Na2CuP4O12 (C2/c): calculated and measured properties

Volume
- calculated, r2SCAN+U: 12.79 Å³/atom
- calculated, r2SCAN meta-GGA: 12.78 Å³/atom
- measured: 12.63 Å³/atom (diffraction)